Simulation summary

lanthanum titanium trioxide (space group R-3c, no. 167) by DFT-PBEsol => ΔEf -3.35 eV per atom
(100) AgCuIn2S4 surface (space group I-4, no. 82), t_film = 5.6 Å by DFT-PBEsol => ionization potential (IP) 5.11 eV
NaLi5 (space group P-62m, no. 189) by DFT (LDA) => average DOS within approximately ±0.4 eV of the Fermi level 0.478 states/eV per atom, Drude plasma energy ħω_p averaged over directions 5.890 eV, free-carrier plasma energy in the ab plane 5.851 eV, unscreened plasma frequency along c 5.969 eV, orientationally averaged ρλ figure of merit 11.10 10⁻¹⁶ Ω m², basal-plane resistivity scaling figure of merit (ρ0λ) 11.14 10⁻¹⁶ Ω m²
PbCdSSe (space group P3m1), Bi substituting for Cd, 1 in 9 by SevenNet-l3i5 (machine-learned potential) (remark: doubtful: it includes the strain energy of another functional's geometry) => ΔE_sub 0.33 eV
stibiocolumbite (SbNbO4) by HSE06@PBE => calculated widest gap in the density of states around EF 4.072 eV, calculated electronic gap between occupied and empty levels 4.072 eV [expt.: band gap 3.1 eV (powder, diffuse reflectance)]
ordered CsCl0.5Br0.5 (space group P4/mmm, no. 123), neutral vacant Br site, 32-atom supercell by DFT (r2SCAN) => total spin moment ms of the cell 1 Bohr magnetons, largest single-site spin moment (m_max) 0.012 Bohr magnetons
HfZrCN (space group R3m, no. 160) by rev-vdW-DF2 => average DOS within approximately ±0.2 eV of the Fermi level 0.235 states/eV per atom, average electron speed at the Fermi level 8.594 10⁵ m/s
ordered Sn0.75Ge0.25S2 (space group I-42m, no. 121) by PET-OMat-S+D3(BJ) (machine-learned potential) => B0 31 GPa
(010) RbYCdAs2 surface (space group Cmc2_1, no. 36), t_film = 22.5 Å by PBE0@PBE => calculated smallest direct gap 1.660 eV
InAlN2 (space group Pna21), (100) surface, 5.7 Å film by DFT-PBEsol => calculated smallest direct gap 1.506 eV [expt.: Al0.5In0.5N (alloy, wurtzite, P63mc): optical gap 2.56 eV (film, sputtered on sapphire, degenerate n-type 10^20-10^21 cm-3, Burstein-Moss shifted)]
(001) clinoenstatite-type magnesium metagermanate surface, t_film = 7.6 Å by DFT (LDA) (remark: doubtful: the cells may differ in a second way, such as a distortion that only some of them made, so their differences needn't come from the stated change) => CBM depth below vacuum 5.07 eV
titania (space group Pnma, no. 62), Sn replacing Ti, on 1 of 8 sublattice sites by DFT-PBE (remark: doubtful) => length of lattice vector a 6.036 angstrom, c-axis lattice parameter 9.136 angstrom, change in average atomic volume 2.854 %
(100) WMo5 surface (space group C2/m, no. 12), t_film = 11.5 Å by DFT (r2SCAN) => average DOS within approximately ±0.2 eV of the Fermi level 0.688 states/eV per atom
potassium hexaiodorhenate(IV) (space group Fm-3m, no. 225) by RPBE => largest single-site spin moment (m_max) 2.281 Bohr magnetons
(110) chalcopyrite copper aluminum telluride surface, t_film = 4.2 Å by DFT-PBEsol => calculated E_gap 1.75 eV [expt.: bulk CuAlTe2 (chalcopyrite, I-42d): band gap 2.06 eV (300 K)]
(10-11) ilmenite-type magnesium metasilicate surface, t_film = 11.7 Å by rigid-ion Morse (force field) => surface energy per unit area 1.70 J m⁻²
La2IrAgSb2 (space group R3m) by MACE-MPA-0 (machine-learned potential) => ΔEf -0.77 eV per atom
zirconium, (111) thin film, t ≈ 10 Å, outermost Zr atoms replaced with Ti by DFT (r2SCAN) => E_vac − EF 3.81 eV
anti-Th3P4-type La4Sb3 by DFT-PBEsol => average DOS within approximately ±0.4 eV of the Fermi level 0.906 states/eV per atom
SnSi2 (space group I4/mmm, no. 139) by DFT-PBEsol => volume per atom 18.9 Å³ per atom
TaWS2Se2 (space group Cm) by PBE+D3(BJ) (remark: doubtful) => average DOS within approximately ±0.4 eV of the Fermi level 0.444 states/eV per atom
fcc cobalt, Nb at a substitutional site, on 1 of 27 sublattice sites by DFT-PBE => length of lattice vector a 3.548 angstrom, average distance from the dopant site to its 12 nearest neighbors 2.565 angstrom, change in average atomic volume 2.293 %
HfZrTi6N8 (space group P2/m, no. 10) by DFT (r2SCAN) => density 6.866 g/cm3, mean nearest-neighbour distance 2.147 angstrom, length of lattice vector a 5.302 angstrom, cell length b 3.061 angstrom, c-axis lattice parameter 10.12 angstrom, ∠(a, c) of the conventional cell 99.98 deg
beta-gallium(II) selenide, nanosheet, 3 layers thick by LDA+SOC => ionization potential (IP) 5.51 eV [expt.: GaSe (P-6m2): ionisation energy 5.4 eV (ultraviolet photoemission in ultrahigh vacuum)]